Calculations on MgSn2O5 in Cmcm ([010] axis strained uniaxially by +1%) with MACE-MPA-0+D3(BJ) (machine-learned potential) yield an energy relative to the unstrained structure of 0.767 meV atom⁻¹ and a uniaxial stress (tension positive) of 1.871 GPa.
With MACE-MPA-0+D3(BJ) (machine-learned potential), we obtain for antiperovskite Na3OCl (biaxial ε∥ = -2%, (001) plane) an average volume per atom of 18 A^3/atom. In the lab, unstrained Na3OCl (Pm-3m) shows a volume of 18.18 Å³/atom (diffraction).